When monoclinic Ag1 Cu2 Pt1 (C2/m) is calculated with SevenNet-0 (machine-learned potential), the volume per atom is 14.5 Å³ per atom.

We ran PBEsol on rhombohedral B1 Ga1 P2 (R3m) (-3% equibiaxial strain in (0001)) and found that its volume per atom is 14.9 Å³ per atom.

We ran MACE-MPA-0+D3(BJ) (machine-learned potential) on trigonal ordered WS₀.₇₅Se₁.₂₅ (P3m1) and found that its volume per atom is 19.5 Å³ per atom.

When trigonal ordered WS₁.₂₅Te₀.₇₅ (P3m1) is calculated with SevenNet-0+D3(BJ) (machine-learned potential), the volume per atom is 19.9 Å³ per atom.

We ran PBE on RuCoSi4 (R-3m) (at 5 GPa) and found that its volume per atom is 13.6 Å³ per atom.

We ran r2SCAN on rhombohedral K1 Nb1 S3 (R3m) and found that its volume per atom is 23.9 Å³ per atom.

We ran PET-OMat-S (machine-learned potential) on monoclinic Ge1 Hf1 Si3 Zr3 (Pm) and found that its volume per atom is 17.9 Å³ per atom.

When cubic Fe2 Ni1 (Fm3̄m) is calculated with PBE, the volume per atom is 13.8 Å³ per atom.

When Fe2PtNi9 (P4/mmm) (+4.5% biaxial strain in the (100) plane) is calculated with PBEsol, the volume per atom is 11.3 Å³ per atom.

We ran PBEsol on AlB2-type CaSi₂ and found that its volume per atom is 19.8 Å³ per atom. Measurements on CaSi2 (P-3m1) find a volume of 22.25 Å³/atom (diffraction).

We ran PET-OMAD-S (machine-learned potential) on 8H-SiC (P63mc) (started as P63mc (form 1)) and found that its volume per atom is 10.3 Å³ per atom. When it is measured, the volume is 10.34 Å³/atom (8-layer polytype, diffraction).

We ran LDA on monoclinic C1 N2 Ti3 (P2₁/m) and found that its volume per atom is 9.3 Å³ per atom.

We ran PET-OMat-S (machine-learned potential) on delta-MoN (P63mc) (+2% uniaxial strain along [0001]) and found that its volume per atom is 10.2 Å³ per atom. When unstrained MoN (P63mc) is measured, the volume is 10.01 Å³/atom (diffraction).

We ran PET-OMat-S (machine-learned potential) on cubic Ta (Fm3̄m) and found that its volume per atom is 18.9 Å³ per atom. As measured, Ta (P-421m) has a volume of 18.41 Å³/atom (diffraction).

We ran PBE on orthorhombic Mo1 Ti1 (Cmmm) and found that its volume per atom is 16.0 Å³ per atom.

We ran PBE on tetragonal Er1 Gd1 O8 V2 (I4̄m2) and found that its volume per atom is 13.8 Å³ per atom.

When tetragonal Ba1 O6 Sr1 Ti2 (P4/mmm) (uniaxial [001] strain of +1.5%) is calculated with PBEsol, the volume per atom is 12.3 Å³ per atom.

When hexagonal ordered Ge₀.₅Si₀.₅O₂ (P6₃) (-2% equibiaxial strain in (0001)) is calculated with CHGNet 0.3.0+D3(BJ) (machine-learned potential), the volume per atom is 15.9 Å³ per atom.

We ran PBE on tetragonal ordered Zr₀.₆Ti₀.₄O₂ (I4/mmm) (at a pressure of 1.5 GPa) and found that its volume per atom is 10.4 Å³ per atom.

We ran GFN1-xTB (tight binding) on W2Mo2Se7Te (Cm) (+0.75% biaxial strain in the (100) plane) (remark: doubtful: it relaxed to a cell whose proportions differ from the given one's by over 8%) and found that its volume per atom is 19.6 Å³ per atom.

We ran PBEsol on MnFe3 (P-6m2) and found that its volume per atom is 9.9 Å³ per atom.

When trigonal As1 Ga3 In1 P3 (P3m1) is calculated with PET-OMat-S (machine-learned potential), the volume per atom is 23.0 Å³ per atom.

We ran PBE on tetragonal Hg1 Mn1 S1 Te1 (P4/mmm) (at a pressure of 1.5 GPa) and found that its volume per atom is 23.4 Å³ per atom.

We ran PBE+D3(BJ) on hexagonal In1 S1 (P6₃/mmc) (at a pressure of 2 GPa) and found that its volume per atom is 24.9 Å³ per atom. In experiments on In1 S1 (Pnnm) at ambient pressure, the volume is 23.29 Å³/atom (diffraction).